* Ru4GeSi3 [R3], -1.5% biaxial strain in the (0001) plane: r2SCAN strain energy 8.804 meV/atom, half-trace of the in-plane stress tensor (compression negative) -7.074 GPa
* InGaAl₂P₄ [Pm, monoclinic]: PET-MAD-S 1.6 (machine-learned potential) atomic volume 22 A^3/atom
* TiP-type hafnium phosphide: PBEsol atomic volume 18 A^3/atom
* CdI2-type magnesium iodide [P3̄m1, trigonal], +2.4% (0001) biaxial strain: r2SCAN+D3(BJ) conduction-band effective mass 0.50 m0
* In₂GaSb₂As [Imm2, orthorhombic]: PET-OMAD-S+D3(BJ) (machine-learned potential) atomic volume 29 A^3/atom
* BaSe3 [P-421m], +2.25% biaxial strain in the (001) plane: PET-OMAD-S (machine-learned potential) (remark: without LO-TO splitting) highest Γ-point phonon frequency 237 cm⁻¹
* Pd₃Ni₃GeSi₂ [P6̄, hexagonal], +2.4% (0001) biaxial strain: PBE DOS within ~0.2 eV of E_F 0.241 states/eV per atom
* RuNiAl₂ [P4mm, tetragonal]: PBEsol atomic volume 13 A^3/atom
* RuIr [P6̄m2, hexagonal]: PBE DOS within ~0.2 eV of E_F 0.970 states/eV per atom, mean carrier speed at the Fermi energy 5.088 10⁵ m/s
* Nb7Co6B2C6 [P6/m]: PBE cell length a 9.525 Å, lattice parameter c 3.038 Å
* BaInBO₃F₂ [P6̄2c, hexagonal]: PBEsol elastic stiffness coefficient c33 87.89 GPa, elastic stiffness coefficient c44 31.81 GPa
* KZnLuH6 [P3m1]: HSE06@PBE calculated E_g (direct) 2.595 eV
* Pb₂TiSnO₆ [Pmm2, orthorhombic]: B3LYP calculated E_g (direct) 3.482 eV
* W2MoS5Se, sheet, -0.5% uniaxial strain along a shortest lattice vector: PBEsol in-plane strain perpendicular to the loading direction 0.105 %
* wurtzite Si₀.₅Ge₀.₅: PBEsol atomic volume 22 A^3/atom
* VMnAlC [P3m1, trigonal], P3m1 ordered phase, 17% dissimilar pairs: PBEsol calculated energy band gap 0.0 eV
* GaBAsP [R3m, rhombohedral], under uniaxial strain of +1.5% in the [11̄00] direction, other dimensions fixed: LDA strain energy 2.371 meV/atom, uniaxial stress (+ tensile, − compressive) 3.039 GPa
* ordered Ga₀.₅Al₀.₅N [P3m1, trigonal]: LDA Debye temperature Θ_D from the average sound velocity 741.9 K
* W₆PtAl [Pm3̄, cubic]: revPBE DOS within ~0.2 eV of E_F 0.417 states/eV per atom
* titanium orthosilicate [F4̄3m, cubic]: PBE ν (Hill average) 0.394, polycrystalline P-wave velocity 8.812 km/s, shear sound speed (polycrystalline) 3.693 km/s, Debye temperature Θ_D from the average sound velocity 450.8 K
* ZrSnGeSi₃N₈ [R3m, rhombohedral], uniaxial [0001] strain of +2.4%: LDA hole eff. mass (directional harmonic avg.) 0.354 m0
* ScPb₂NbO₆ [Amm2, orthorhombic], -1% (001) biaxial strain: MS2 atomic volume 14 A^3/atom
* CeOSe [F-43m]: r2SCAN+D3(BJ) (remark: without LO-TO splitting) highest Γ-point phonon frequency 231 cm⁻¹
* NbMnB₄ [Pmmm, orthorhombic]: PBEsol formation energy -0.5 eV/atom
* In3P2As [P3m1], +1.5% biaxial strain in the (0001) plane, other dimensions held: PET-OMat-S+D3(BJ) (machine-learned potential) (remark: without LO-TO splitting) highest Γ-point phonon frequency 310 cm⁻¹
* Sc4InN5 [Immm]: r2SCAN atomic volume 12 A^3/atom
* MgZrO3 [Pm-3m]: PBE (remark: doubtful) hole eff. mass (directional harmonic avg.) 1.624 m0
* hafnium silicate [F4̄3m, cubic]: PBEsol conduction-band effective mass 0.65 m0
* 4H-SiC [P63mc], +1% biaxial strain in the (0001) plane: GW (G₀W₀@PBE) calculated E_g (direct) 4.287 eV; vs expt.: unstrained SiC (3C, F-43m): smallest direct gap 5.8 eV (X5v-X1c critical point transition, assigned with band calculation, reflectivity)
* TiTaNbRu₉ [P4mm, tetragonal], constrained to the TiTaNbCo₉ lattice: PBE average nearest-neighbor distance ⟨d_NN⟩ 2.536 Å, average nearest-neighbor distance at the 12-coordinate Ru site 2.554 Å
* alpha-copper indium diselenide, -1.5% (001) biaxial strain: PBEsol atomic volume 24 A^3/atom; vs expt.: unstrained CuInSe2 (I-42d): volume 24.29 Å³/atom (diffraction)
* h-BN [P63/mmc], -1.5% uniaxial strain along [1-100]: GFN1-xTB (tight binding) calculated energy band gap 3.4 eV; vs expt.: unstrained BN (hexagonal, P63/mmc): band gap 6.0 eV (direct)